First-principles data

In the lab, CdTe (zinc blende, F-43m) shows a band gap of 1.5 eV. hybrid DFT (HSE06) predicts that CdTe in R3m has a calculated band gap of 1.52 eV. DFT (r2SCAN) predicts that the (110) Rb2As3 surface in Fmmm has a surface energy of 0.17 J/m². r2SCAN+U gives CuMg14ZnO16 in Cmmm an incompressibility of 169 GPa. DFT (r2SCAN) predicts that the (131) Ti4SiC2 surface in Cmcm has a surface energy of 2.27 J/m². OFR2 predicts that MgTi3Ni4 in R-3m has a total magnetic moment per atom of 0.00 μ_B/atom. hybrid DFT (HSE06) predicts that barite (BaSO4) has a calculated band gap of 8.12 eV. hybrid DFT (HSE06) predicts that FeNbO4 in C2/m (remark: without scattering by spins) has an a-axis lattice thermal conductivity at 300 K (BTE, HSE06) of 7.59 W/mK, a κ_lat along the b axis at 300 K from the phonon Boltzmann equation in HSE06 of 10.75 W/mK, a lattice thermal conductivity along the c axis at 300 K (BTE, HSE06) of 6.77 W/mK, a direction-averaged LTC in the isotopically pure limit at 300 K (phonon BTE at the HSE06 level) of 8.41 W/mK and a κ_L along the highest-κ_L direction (BTE, HSE06, 300 K) of 10.75 W/mK. hybrid DFT (HSE06) gives NbO(AsO4) in P4/n a calculated band gap of 4.84 eV. DFT (r2SCAN) predicts that Zr6Cu16Al7 in Fm-3m has an incompressibility of 143 GPa. DFT (r2SCAN) predicts that the (115) surface of Ti2AlSi3 in Amm2 has a surface energy of 1.79 J/m². DFT (r2SCAN) predicts that the (311) BaAu2Cd3 surface in C2/m has a WF of 3.33 eV. hybrid DFT (HSE06) gives AgIn3As2Te2 in P-4m2 (temperature: 300) (remark: k-mesh untested) a κ_L along the highest-κ_L direction (BTE, HSE06, 300 K) of 3.53 W/mK, a direction-averaged LTC in the isotopically pure limit at 300 K (phonon BTE at the HSE06 level) of 2.97 W/mK, an a-axis lattice thermal conductivity at 300 K (BTE, HSE06) of 3.53 W/mK, a κ_lat along the b axis at 300 K from the phonon Boltzmann equation in HSE06 of 3.53 W/mK and a lattice thermal conductivity along the c axis at 300 K (BTE, HSE06) of 1.83 W/mK. r2SCAN with the gap of HSE06, with independent particles gives Pb5ZrTi4O15 in Cmm2 a maximum principal long-wavelength index of refraction of 2.35 and an oscillator energy in the single-oscillator model of refractive index dispersion of 7.7 eV. Experimentally, Co2V2O7 (P21/c) has a volume of 11.71 Å³/atom (diffraction). r2SCAN+U gives Co2V2O7 in P2_1/c an average volume per atom of 11.7 Å3/atom. When ZrOS (phase not stated) is measured, the density is 4.87 g/cm³. r2SCAN+rVV10 predicts that tetragonal ZrOS has a ρ of 5.63 g/cm^3, an energy above the convex hull of competing phases of 8 meV per atom and a cohesive energy of 6.79 eV per atom. r2SCAN+rVV10 gives In2SbP in I-42d a formation energy of -0.25 eV per atom.